Computed values

Formula, Symmetry, System, Method, Remark, Result, lab value
PdGeSi, P4/nmm, -, DFT-r2SCAN, -, DOS within ~0.2 eV of E_F 0.312 states/eV per atom, -
CsLuTe2, P63/mmc, -, MACE-MPA-0 (machine-learned potential), -, Hill-averaged shear modulus G_H 12.99 GPa; VRH-averaged elastic modulus E 32.74 GPa; elastic stiffness constant C11 36.49 GPa; elastic stiffness constant C12 14.21 GPa; elastic stiffness constant C13 13.19 GPa; elastic stiffness constant C33 53.03 GPa, -
PdIn₅, P4/mmm, -1.5% [110] uniaxial strain, DFT-PBEsol, -, DOS within ~0.2 eV of E_F 0.382 states/eV per atom; energy relative to the unstrained structure 0.815 meV atom⁻¹; axial stress under uniaxial loading (tensile positive) -0.699 GPa, -
InAlAsSb, P4/mmm, constrained to the InGaAsSb lattice, DFT (LDA), -, calculated energy band gap 0.00 eV, -
RbClF₆, R-3m, -, DFT-PBEsol, -, elastic stiffness constant C33 28.49 GPa; elastic stiffness constant C44 5.26 GPa; isotropic Poisson ratio (VRH) 0.306; polycrystalline longitudinal sound velocity 2.756 km/s; polycrystalline transverse sound velocity 1.458 km/s; θ_D from elastic constants 191.7 K, -
Ga₄SiC₄, P6₃mc, (0001)-plane biaxial strain: +1.5%, DFT-r2SCAN, -, hole conductivity effective mass (directional harmonic mean) 0.466 m₀; average in-plane stress (σ_xx + σ_yy)/2 (tensile > 0) 6.433 GPa, -
Al₂Si₂S₅O, Cm, -, r2SCAN+D3(BJ)-ATM, -, calculated energy band gap 2.35 eV, -
Hg₇Al, Fm-3m, -, DFT-PBEsol, -, DOS within ~0.2 eV of E_F 0.305 states/eV per atom; Hill-averaged shear modulus G_H 4.77 GPa; VRH-averaged elastic modulus E 13.79 GPa; elastic stiffness constant C11 46.68 GPa; elastic stiffness constant C12 39.98 GPa; elastic stiffness constant C44 6.04 GPa, -
C₇H₁₁NO₅, P-1, -, rVV10, -, mean atomic volume 8.7 Å³ per atom, "volume 9.05 Å³/atom (295 K, diffraction)"
LaAu₂Cu₂, I4/mmm, -, AM05, -, DOS within ~0.2 eV of E_F 0.405 states/eV per atom, -
C₆H₇NO₃, P2₁/m, pressurized to 1.5 GPa, HSE03, -, calculated energy band gap 3.83 eV, -
D022 VPt3, I4/mmm, -, optPBE-vdW, -, net magnetization 0.17 μ_B/atom, "saturation moment per atom 0.025 μB (4.2 K, high-field magnetization to 150 kOe)"
HfH2S2, C2/m, -, DFT (LDA), doubtful: it includes the strain energy of another functional's geometry, formation energy from the elements -1.02 eV/atom, -
In₃PAs₂, P-3m1, -, rMS-RPBEl, doubtful, DOS within ~0.2 eV of E_F 0.481 states/eV per atom, -
LiIrGe₂O₆, R3, -, MACE-MPA-0 (machine-learned potential), -, elastic stiffness constant C44 44.87 GPa; isotropic Poisson ratio (VRH) 0.323; polycrystalline longitudinal sound velocity 5.324 km/s; polycrystalline transverse sound velocity 2.723 km/s; θ_D from elastic constants 420.9 K, -
CeAu2Ga2, I4/mmm, -, DFT-PBEsol, doubtful, unit-cell edge length c 10.11 Å, -
Cs₄TiO₄, C2/m, -, MACE-MPA-0 (machine-learned potential), doubtful: it relaxed to a cell whose proportions differ from the given one's by over 8%, formation energy from the elements -1.76 eV/atom, -
MoAl₅, R32, -, EAM (force field), doubtful: it relaxed to a cell whose proportions differ from the given one's by over 8%; without LO-TO splitting, highest optical phonon frequency at Γ 268 cm-1, -
Hf₃Zr₃GeSi₂, P-62m, (11-20)-plane biaxial strain: +1%, DFT-HSE06, -, DOS within ~0.2 eV of E_F 0.368 states/eV per atom; energy relative to the unstrained structure 3.208 meV atom⁻¹; average in-plane stress (σ_xx + σ_yy)/2 (tensile > 0) 2.495 GPa, -
Ge₈H₂₆Al₂N₄, P-1, -, rVV10, doubtful, hole conductivity effective mass (directional harmonic mean) 2.755 m₀, -
Ti₄GeC₂P, P-6m2, +1% [11-20] uniaxial strain, LAK, -, DOS within ~0.2 eV of E_F 0.371 states/eV per atom, -
AgNCO, Cmcm, pressurized to 8 GPa, M06-SX, -, average electron effective mass 0.55 m₀, -
monoclinic BaBiO₃, C2/m, +1.5% [001] uniaxial strain, DFT-PBEsol, -, mean atomic volume 16.5 Å³ per atom, unstrained BaBiO3 (C2/m): volume 16.42 Å³/atom (diffraction)
GdCoGe3, I4mm, -, DFT-PBEsol, -, elastic stiffness constant C13 71.77 GPa; elastic stiffness constant C33 185.4 GPa; elastic stiffness constant C44 48.91 GPa; highest spin moment of any atom 6.920 Bohr magnetons; isotropic Poisson ratio (VRH) 0.285; polycrystalline longitudinal sound velocity 4.687 km/s, -